Computed values

Crystal	Symmetry	System	experiment	Functional	Remark	Result
MnFeSi2	P21	-	-	DFT-r2SCAN	-	density 6.10 g/cm³; energy above competing phases 35 meV/atom; cohesive energy 4.60 eV/atom; states at Fermi level 0.48 per eV per atom
Cr3O4	I41/amd	double counting: fixed, bands: r2scan, kelvin: 600, wavelength: 633	-	r²SCAN+DMFT at 600 K with no U on the anions and a fixed double counting	-	reflectance at 633 nm by DMFT 29 %; absorption coefficient at 633 nm by DMFT 16.5 per μm; photon energy at which an insulator's absorption reaches 5 per μm by DMFT 1.5 eV; solar absorptance of an insulator's 200 nm film by DMFT 68 %
KAlTaN3	Cc	-	-	r²SCAN+rVV10	-	net magnetic moment 0.00 μB per atom
Na2SrO	P4/nmm	no spin	-	DFT-r2SCAN	-	volume 26.4 Å³ per atom
MgNi2Ge	Fm-3m	-	-	DFT-r2SCAN	-	bulk modulus 144 GPa
Li6MgU2O7N2	C2/m	-	-	DFT-r2SCAN	-	formation energy -2.38 eV per atom
Rb4O	I4/mmm	-	-	r²SCAN+rVV10	-	density 2.23 g/cm³; energy above competing phases 45 meV/atom; cohesive energy 1.87 eV/atom; states at Fermi level 0.47 per eV per atom
LiGe2Br5	Imm2	-	-	a fit to the RPA's screening (on r²SCAN's bands)	-	inverse range of the screening 1.15 Å⁻¹
Sc5SiSe4	I4/m	-	-	isotropic Eliashberg theory in r²SCAN	-	superconducting temperature by isotropic Eliashberg theory in r2SCAN, with any correction for spin-orbit coupling 0.0 K
SiPF7	R3m	(13-41) surface	-	r²SCAN+rVV10	-	surface energy 0.10 J/m²
V3CAs	Cmcm	-	volume 12.21 Å³/atom (diffraction)	DFT-r2SCAN	-	volume 12.0 Å³ per atom
SrLaC4	P2/c	-	-	DFT-r2SCAN	-	contrast of the reflectance between polarisations at 633 nm 32 points; mean ε2 of the transitions between bands from 800 to 2500 nm 6.7; mean absorption of a small sphere in water from 700 to 1350 nm 36.6 μm² per μm³; mean absorption of a small sphere in water from 400 to 700 nm 11.2 μm² per μm³
triclinic perovskite BiNiO3	-	temperature: 300	-	DFT-HSE06	without scattering by spins	lattice thermal conductivity in its best direction at 300 K by the Boltzmann equation in HSE06 3.02 W/(m K); mean lattice thermal conductivity with one isotope of each element at 300 K by the Boltzmann equation in HSE06 2.39 W/(m K); lattice thermal conductivity along a at 300 K by the Boltzmann equation in HSE06 2.80 W/(m K); lattice thermal conductivity along b at 300 K by the Boltzmann equation in HSE06 2.11 W/(m K); lattice thermal conductivity along c at 300 K by the Boltzmann equation in HSE06 2.23 W/(m K)
W2OsN	P4/nmm	-	-	DFT-r2SCAN	-	bulk modulus 357 GPa
Al2Zr3O6(BO3)2(0001) surface	R-3	-	-	DFT-r2SCAN	-	surface energy 0.67 J/m²
Cs3VTe4	Pnma	temperature: 300, mass of: Cs, mass: 39.1	-	Boltzmann equation in r²SCAN+rVV10, with Cs's mass set to 39.1	-	share of the lattice thermal conductivity that is tunnelling between modes at 300 K by the Boltzmann equation in r2SCAN, with one element's mass changed 48.00 %; share of the heat-carrying phonons' scattering that is by four-phonon collisions at 300 K by the Boltzmann equation in r2SCAN, with one element's mass changed 27.0 %; free path beyond which half of the heat is carried at 300 K by the Boltzmann equation in r2SCAN, with one element's mass changed 5.1 nm; lattice thermal conductivity along a at 300 K by the Boltzmann equation in r2SCAN, with one element's mass changed 0.17 W/(m K); lattice thermal conductivity along b at 300 K by the Boltzmann equation in r2SCAN, with one element's mass changed 0.18 W/(m K); lattice thermal conductivity along c at 300 K by the Boltzmann equation in r2SCAN, with one element's mass changed 0.19 W/(m K)
V7CrFe8Sb8	F-43m	-	-	DFT-r2SCAN	-	volume 17.1 Å³ per atom
CaCo2Ni2(110) surface	I4/mmm	-	-	DFT-r2SCAN	-	work function 3.88 eV
PdPt2Al6	P-3m1	-	-	DFT-r2SCAN	-	volume 17.1 Å³ per atom
Cu3In2GaSe6(100) surface	C2	-	-	DFT-r2SCAN	-	surface energy 0.69 J/m²
Ag3AsSe4	Pmn21	-	-	DFT-HSE06	-	theoretical band gap 0.92 eV
SrSi(BO3)2	R-3	-	-	DFT-r2SCAN	-	net magnetic moment 0.00 μB per atom
Pd2ZrS4	I41/a	-	-	DFT-r2SCAN	-	shear modulus 38 GPa; Young's modulus 103 GPa
ordered U2W0.5Mo0.5(10-13) surface	P6/mmm	-	-	DFT (LDA)	-	surface energy 2.63 J/m²